DFT results

Formula, Space group, Case, Method, Remark, Result, measured
monoclinic CsGaTe2, C2/c, (001) surface, r²SCAN+rVV10, -, ionization energy 4.43 eV, -
monoclinic Co4SiP3, Pm, (10-1) surface, DFT-r2SCAN, "on the Si side of (10−1), next to Co, P and Si", energy of H2's fragments side by side in r2SCAN -1.00 eV, -
ferroelectric strontium bismuth tantalate, -, (100) surface, the study of adsorption in HSE06+D4 (starting from r²SCAN's structures), -, adsorption energy of OH by HSE06+D4 2.01 eV, -
tetragonal CdIn2GeN4, I-42m, -, DFT-HSE06, -, calculated least direct gap 1.15 eV; calculated band gap with spin-orbit coupling 1.16 eV, -
tetragonal MgZrAl2, P4/mmm, (111) surface, DFT-r2SCAN, -, work function 4.26 eV, -
triclinic Cd3Zn7Al4Se15, P1, -, r²SCANh, -, energy of formation -0.89 eV/atom, -
PuGeO4, I41/a, -, r²SCAN+U, -, net moment 0.00 μB/atom, -
tetragonal MgBeS2, I-42d, -, "r²SCAN, averaged at 300 K, over all directions", -, mean hole mass 1.09 mₑ, -
tetragonal NiThN2, I4/mcm, V_N^{0}, DFT-r2SCAN, -, change of the net moment by a vacancy 0.00 μB, -
NaBiF6, R-3, -, DFT-HSE06, -, volume 18.7 Å³/atom, volume 16.36 Å³/atom (diffraction)
tetragonal HfSn2O4, P42/mbc, -, DFT-HSE06, -, calculated least direct gap 2.68 eV; calculated band gap with spin-orbit coupling 2.66 eV, -
monoclinic CuMg4O5, C2/m, -, r²SCAN+U, -, energy of formation -2.58 eV/atom, -
MgZnSi2N4, Pc, -, DFT-HSE06, -, calculated least direct gap 5.55 eV, -
rhombohedral InMo3Re3Te6Se2, R3, -, DFT-HSE06, -, calculated band gap 1.14 eV, -
LiAlSnTa2WO12, P-421m, -, DFT-HSE06, -, calculated least direct gap 4.34 eV, -
monoclinic CaMnSi2O6, C2/c, -, r²SCAN+U, -, density 3.55 g/cm³; energy above competing phases 0 meV/atom, density 3.56 g/cm³ (johannsenite)
Mg3GeS4, Pmmn, -, DFT-HSE06, -, energy of formation -1.14 eV/atom, -
tetragonal AgGa5Se8, I-4, -, r²SCAN+rVV10, -, density 5.29 g/cm³; cohesive energy 3.48 eV/atom, -
monoclinic Er2OS2, P21/c, -, DFT-r2SCAN, -, bulk modulus 103 GPa, -
orthorhombic Ta7Sb2Se, Pmm2, -, DFT-r2SCAN, -, bulk modulus 70 GPa, -
orthorhombic MnPtCd, Imm2, -, DFT-r2SCAN, -, energy of formation -0.41 eV/atom, -
tetragonal Zr2O2SeS, P4/nmm, -, r²SCAN+rVV10, -, density 5.88 g/cm³; cohesive energy 6.66 eV/atom, -
KEuCo4P4, Cmmm, -, DFT-r2SCAN, -, volume 16.4 Å³/atom, -
Cd2Sn2Sb3P, C2, -, r²SCAN+rVV10, -, bulk modulus 49 GPa, -
trigonal YSiTe3, P-31m, -, HSE06+D3, -, energy of formation -0.90 eV/atom, -
rhombohedral Y3AlThGe3O14, R-3m, "V_O^{0}, O-rich limit", DFT-r2SCAN, -, defect formation energy 5.18 eV, -
cubic KLiTlGaF6, F-43m, -, DFT-r2SCAN, -, energy of formation -2.86 eV/atom, -
monoclinic Sr2NdSbO6, P21/c, -, DFT-r2SCAN, -, volume 14.8 Å³/atom, -
orthorhombic MgV2O4(OH)2, Pnma, -, DFT-r2SCAN, -, volume 9.3 Å³/atom, -
NbMo2ZnN, P4/nmm, -, DFT-PBEsol, -, volume 13.2 Å³/atom, -
monoclinic FeSbO3, P21/c, -, r²SCAN+U, -, largest atomic moment 3.97 μB; magnetisation 0.00 T; lead of parallel spins over the best other order -11 meV per magnetic atom, -
orthorhombic GaAlSe3, Pnma, -, DFT-HSE06, -, calculated band gap 2.82 eV, -